Compound, Symmetry, System, Theory, Remark, Result, expt.
BiF3, Cmcm, -, r2SCAN+D3(BJ), -, lowest optical phonon at the zone centre (negative if imaginary) 33.84 cm⁻¹, -
ordered Cs₀.₂₅K₀.₇₅Cl, Cmmm, +3% (010) biaxial strain, r2SCAN+D4, -, "energy relative to the unstrained cell 7.879 meV/atom; mean in-plane stress, positive in tension 1.136 GPa", -
Ba₂InAsO₆, Fm3̄m, -, SevenNet-0 (machine-learned potential), -, energy of formation -2.04 eV/atom, -
Hf₂Nb₂CN₃, P3̄m1, -, SevenNet-0 (machine-learned potential), -, energy of formation -1.17 eV/atom, -
Nb2W, I4/mmm, -, DFT-PBEsol, without LO-TO splitting, top optical phonon 238 cm-1, -
cobalt monoboride, Pnma, -, DFT-HSE06, without LO-TO splitting, top optical phonon 729 cm-1, -
ordered FeSn₀.₅Ge₀.₅, P4/mmm, -, DFT-PBEsol, -, calculated band gap 0.00 eV, -
potassium tetrabromopalladate(II), I4/mmm, -, DFT-HSE06, -, calculated smallest direct gap 2.790 eV, "K2PdBr4 (P4/mmm): optical gap = 1.82 eV (single crystal, 8 K, optical absorption)"
MgZn₂S₂Te, Imm2, [100] axis strained uniaxially by -0.8%, DFT-r2SCAN, -, "energy relative to the unstrained cell 0.379 meV/atom; uniaxial stress, positive in tension -0.612 GPa", -
B1 zinc oxide, -, +0.75% (110) biaxial strain, PET-OMAD-S (machine-learned potential), -, volume 9.8 Å³/atom, "unstrained ZnO (P63mc): volume = 11.90 Å³/atom (293 K, diffraction)"
ordered Sn₀.₅Ge₀.₅AsSe, Pnna, -, r2SCAN+D3(BJ), -, highest zone-centre vibration of the computed cell 303.9 cm⁻¹; energy of mixing from GeAsSe and SnAsSe in the Pnna structure 6.301 meV/atom, -
KGaPo₂, I4/mcm, -, vdW-DF, -, calculated smallest direct gap 0.604 eV, -
Ag₅Sn, P6̄2m, -, PET-OMAD-S (machine-learned potential), -, elastic constant C44 23.53 GPa; Poisson's ratio (Hill average) 0.407; longitudinal speed of sound in a polycrystal 3.531 km/s; transverse speed of sound in a polycrystal 1.395 km/s; elastic Debye temperature 181.2 K, -
NbW₃, P4₂/mmc, -, DFT-HSE06, -, volume 16.5 Å³/atom, -
Cs₃Au₂I, Immm, -, DFT-HSE06, without LO-TO splitting, top optical phonon 71 cm-1, -
ordered In₀.₅Al₀.₅P, P3m1, -1.5% (0001) biaxial strain, DFT-r2SCAN, -, lattice constant a 3.948 Å; lattice constant c 6.658 Å; density 3.765 g/cm³; mean distance to the nearest neighbour 2.402 Å; shortest distance from P to its first shell of neighbours 2.360 Å; longest distance from P to its first shell of neighbours 2.552 Å, -
CuGaZn, P4/nmm, -, WC, -, density of states within about 0.2 eV of the Fermi level 0.321 states/eV per atom, -
ordered In₀.₅Ga₀.₅P₀.₅Sb₀.₅, Pmm2, -, CHGNet 0.3.0 (machine-learned potential), doubtful: it relaxed to a cell whose proportions differ from the given one's by over 8%, volume 27.4 Å³/atom, -
BaSrCdAs₂, Cmc2₁, -, r2SCAN+D3(BJ)-ATM, -, lowest optical phonon at the zone centre (negative if imaginary) 62.28 cm⁻¹, -
VMoP₂, Pmm2, 3/3 superlattice, DFT-PBEsol, -, phonon-limited resistivity at 300 K 22.5 μΩ cm, -
In₄AsBi₃, P4̄3m, -, SevenNet-0 (machine-learned potential), -, energy of formation -0.02 eV/atom, -
MnInGaTe₄, I4̄, keeping the MgInGaTe₄ lattice, M05-2X, -, calculated band gap 3.85 eV, -
LaMnCoGe₂, I4̄m2, -, PET-OMat-S (machine-learned potential), -, volume 18.0 Å³/atom, -
TiSnGe₂O₈, Imm2, -, DFT-r2SCAN, -, mean electron mass 0.77 m_e, -
Zn₄TaPN₆, Cm, keeping the Zn₄AsPN₆ lattice, DFT-r2SCAN, -, lowest optical phonon at the zone centre (negative if imaginary) 110.6 cm⁻¹, -
Na₂Bi₂O₂SSe, P4mm, [001] axis strained uniaxially by +1.5%, DFT-r2SCAN, -, lowest optical phonon at the zone centre (negative if imaginary) -39.75 cm⁻¹; mean electronic relative permittivity 7.168; long-wavelength refractive index (mean over directions) 2.677, -
ordered Hf₀.₇₅Zr₀.₂₅H₂, I4/mmm, -, LAK, doubtful: it includes the strain energy of another functional's geometry, energy of formation -0.51 eV/atom, -
Ga2SbBi, I-42d, -, DFT-HSE06, -, density of states within about 0.4 eV of the Fermi level 0.028 states/eV per atom, -
ordered Cs₀.₅Rb₀.₅BrF, I4mm, at p = 4 GPa, DFT-r2SCAN, -, lattice constant a 3.955 Å; lattice constant c 19.37 Å; density 4.562 g/cm³; mean distance to the nearest neighbour 2.516 Å; shortest distance from Br to its first shell of neighbours 2.319 Å; longest distance from Br to its first shell of neighbours 2.626 Å, -
MgCoGe, P4/nmm, +0.75% (001) biaxial strain, rev-vdW-DF2, -, "density of states within about 0.2 eV of the Fermi level 0.679 states/eV per atom; energy relative to the unstrained cell 0.943 meV/atom; mean in-plane stress, positive in tension 1.176 GPa", -
titanium monosulfide, P6̄m2, sheared by +1.5% between the [11̄00] and [0001] axes, MACE-MPA-0 (machine-learned potential), -, lowest optical phonon at the zone centre (negative if imaginary) 276.9 cm⁻¹, -
Cu₃AgCl₄, I4̄2m, -1.6% (001) biaxial strain, DFT-HSE06, -, lattice constant a 5.522 Å; lattice constant c 11.39 Å; density 4.210 g/cm³; mean distance to the nearest neighbour 2.391 Å; shortest distance from Cu to its first shell of neighbours 2.360 Å; longest distance from Cu to its first shell of neighbours 2.364 Å, -